First-principles data

Crystal & Space group & Method & Cell volume per atom [A^3/atom] & experiment \\
\hline
triclinic Ba$_{9}$Nb$_{10}$O$_{30}$ & P-1, #2 & DFT (r2SCAN) & 13.9 & - \\
hexagonal SrAgAs & P6$_{3}$/mmc, #194 & DFT (r2SCAN) & 24.9 & volume = 24.55 Å³/atom (diffraction) \\
Hf2PtAu3 & P4mm & DFT (r2SCAN) & 18.0 & - \\
RhGaAl4 & I41/amd & DFT (r2SCAN) & 17.3 & - \\